Calculated properties

According to strained cells' levels (r²SCAN, without spin-orbit coupling), ordered Hg0.5Zn0.5Te (I-42d, tetragonal) has a deformation potential Ξ of the conduction band of 6.5 eV.

At the HSE06 level, Ba5Sb2O2 (Ima2, orthorhombic) shows a calculated energy gap of 1.63 eV.

At the Boltzmann equation in r²SCAN+rVV10 level, chalcopyrite copper gallium sulfide (temperature: 300) shows a r2SCAN BTE lattice thermal conductivity at 300 K, averaged over x, y and z of 12.48 W/m-K, a 300 K lattice thermal conductivity (LTC) in the lowest-κ direction from r2SCAN Boltzmann transport calculations of 11.97 W/m-K, a κ_L,max/κ_L,min at 300 K (r2SCAN, BTE) of 1.13, an average phonon linewidth-to-frequency ratio at 300 K from the Boltzmann transport equation with r2SCAN of 2.24 % and an off-diagonal share of the lattice thermal conductivity at 300 K from r2SCAN Boltzmann transport of 1.34 %. As measured, CuGaS2 (I-42d) has a thermal conductivity of 9.3 W/(m K) (295 K).

According to r²SCAN, foordite (tin niobate) has a mass density of 5.67 g/cc, a formation energy with respect to competing phases of -29 meV/atom and a cohesive energy E_c of 6.27 eV per atom.